Formula; Space group; System; Functional; Remark; Cell volume per atom [Å³ per atom]; experiment
S; P3121; +2.4% biaxial strain in the (11-20) plane; PBE+D4; -; 23; unstrained S (Fddd): volume = 25.32 Å³/atom (diffraction)
Si2CGe; Pmm2; -; PBEsol+D3; -; 15; -
BaSrSi4; P2/m; ε_biax = -0.75% in the (010) plane; GGA-PBEsol; -; 24; -
LuScSi2O7; C2; under uniaxial strain of -0.75% in the [100] direction; GGA-PBE; -; 12; -
CoCuTe3; C2/m; +2% biaxial strain in the (001) plane; rev-vdW-DF2; -; 22; -
NaI; Fm-3m; -; r²SCAN; -; 33; volume = 33.90 Å³/atom (diffraction)
Ni3PdSi4; Pm; under uniaxial strain of +2.4% in the [010] direction; GFN1-xTB (tight binding); doubtful: it relaxed to a cell whose proportions differ from the given one's by over 8%; 14; -
CuLi2Sb; Fm-3m; -; GGA-PBEsol; -; 15; -